6H-CaAlSi (P63/mmc): theory against experiment

Band gap: measured: 0 eV (a metal, no gap) | calculated: GGA-PBEsol 0.00 eV; r2SCAN meta-GGA 0.00 eV